Calculated properties

Formula; Symmetry; Case; Theory; Remark; Result; lab value
SmPd2Al3; #191; -; r²SCAN; -; bulk modulus K 121 GPa; -
yttrium hexaboride; #221; (100) face; r²SCAN; -; vacuum work function 4.51 eV; YB6 (Pm-3m): work function = 2.22 eV (Richardson work function, thermionic emission)
CaGa2I6; #148; -; r²SCAN+rVV10; -; E_form -0.94 eV/atom; -
PrAg3Te3; #148; -; DD-RSH-CAM; 4f levels left out; theoretical DD-RSH-CAM Eg(min. direct) − Eg(fundamental) 0.21 eV; -
Pb3Bi2S6; C2/m; -; HSE; -; theoretical electronic band gap 1.01 eV; -
LiMg2Ga; #225; (110) face; r²SCAN; on (110), next to Ga, Li and Mg; "activation barrier Ea for dissociative adsorption of H2(g) calculated with the r2SCAN functional 0.748 eV; r2SCAN final-state (FS) energy of H2 split into neighbouring adsorbates -0.32 eV; r2SCAN TS energy for H2 dissociation relative to the gas-phase molecule and clean surface 0.75 eV"; -
ZnBeSe2; #115; -; r²SCAN+rVV10; -; net magnetic moment μ 0.00 Bohr magnetons per atom; -
Nb5Mo; #12; -; r²SCAN+rVV10; -; "density 8.90 g/cm³; energy above the convex hull of competing phases 8 meV per atom; atomization energy per atom 6.69 eV/atom; electronic DOS g(EF) 1.13 per eV per atom"; -
BaAg2SiS4; #23; -; an optimally tuned hybrid (PBE-based); -; "tuned short-range Fock exchange fraction α 29.8 %; spread Ω of the Wannier function used in the optimal tuning 2.42 Å²"; -
pyrochlore Ca2Ir2O7; -; (110) face; r²SCAN+rVV10; -; γ_surf 1.66 J/m^2; -
zinc oxide; -; temperature: 300, carriers: electrons, doping: 19; AMSET in r²SCAN; -; "μe (AMSET, 300 K) 368 cm2/V·s; thermoelectric power from AMSET for 10¹⁹ electrons/cm³ at 300 K -104 μV K⁻¹; maximum n-type power factor at 300 K (AMSET) 3.7 μW/(cm K²)"; electron mobility = 200 cm²/(V s) (adamantine, 300 K, Hall mobility)
Sc7Ni2Te2; #44; -; r²SCAN+rVV10; the magnetic order is undecided; "max. atomic moment 0.09 μB; magnetic polarization J 0.03 T; magnitude of the spin polarization at the Fermi level 8 %; lowest energy among non-FM spin configurations, referenced to FM 1 meV per magnetic atom"; -
inverse trirutile Cr2WO6; P42/mnm; -; r²SCAN+U+rVV10; -; "max. atomic moment 2.39 μB; magnetic polarization J 0.00 T; lowest energy among non-FM spin configurations, referenced to FM -11 meV per magnetic atom"; ordered moment = 2.14 μB (for Cr, 4.2 K)
Sc2Sn3O9; P63/mcm; -; r²SCAN; -; ε_elec from r2SCAN 4.18; -
HfTi2P; P42/n; -; r²SCAN; -; bulk modulus K 147 GPa; -
UMoC2; #62; -; r²SCAN; -; "max. atomic moment 0.95 μB; magnetic polarization J 0.00 T; magnitude of the spin polarization at the Fermi level 0.00 %; lowest energy among non-FM spin configurations, referenced to FM -5 meV per magnetic atom"; -
Ti3SnO8; P2; -; DD-RSH-CAM with spin-orbit coupling; -; theoretical DD-RSH-CAM Eg(min. direct) − Eg(fundamental) 0.16 eV; -
tetragonal barium cyanamide; -; (112) face; r²SCAN; -; γ_surf 0.50 J/m^2; -
CaGeN; #129; -; HSE06 (on a learned potential's structures, which DFT didn't relax again where its forces were small, with any size correction from that potential's own relaxations, and in HSE06's lattice); -; HSE06 migration barrier of interstitial Cu along the lowest-energy path 1.413 eV; -
samarium orthoantimonate; #14; (210) face; r²SCAN; -; γ_surf 1.30 J/m^2; -
CsB3O5; P212121; -; r²SCAN; -; "elastic shear modulus 17 GPa; modulus of elasticity 42 GPa"; -
Ca2Pd3Sb4; #139; -; r²SCAN; -; bulk modulus K 64 GPa; -
SrCu2GeS4; #121; neutral vacant copper site (VCu); r²SCAN; -; vacancy-induced Δμ_tot 0.00 μB; -
PtSi2; #58; Al as a dilute alloying solute; r²SCAN; -; "enthalpy of solution of Al 0.01 eV; enthalpy of solution of Al at saturation 1.13 eV; volume change per Al solute atom 2.8 Å3"; -
Li3Ga7; #166; (10-14) face; r²SCAN; -; vacuum work function 4.04 eV; -
La2MgHfO6; #148; -; PBEsol ΔSCF, scaled to measurement; -; estimated E_abs (Ce³⁺, lowest 4f→5d) 3.69 eV; -
Ag12Zn12PdIn11Se36; #8; -; r²SCAN+rVV10; -; bulk modulus K 58 GPa; -
MnGe2; #140; -; r²SCAN; -; "elastic shear modulus 67 GPa; modulus of elasticity 160 GPa"; -
Ag2ZnIn2S5; #8; -; r²SCAN; -; E_form -0.64 eV/atom; -
ferroelectric orthorhombic zirconia; -; calcium interstitial (Ca(i)); r²SCAN, against HSE06's band edges; -; "donor ionisation energy (EC − ED) 0.96 eV; acceptor energy level EA measured from the top of the valence band 4.75 eV; energy separation between the deepest defect level and the nearest band edge 1.25 eV"; -
Na4OI2; #139; -; TDDFT on the F centre (PBE0, in an embedded cluster); -; "mean F-band absorption energy E_abs from time-dependent DFT 2.46 eV; lowest F-center absorption energy (TDDFT) 2.46 eV; energy splitting ΔE of the F center's optical absorption band in TDDFT 0.00 eV"; -
Cd2GeSiAs4; #82; -; r²SCAN+rVV10; -; "elastic shear modulus 32 GPa; modulus of elasticity 84 GPa"; -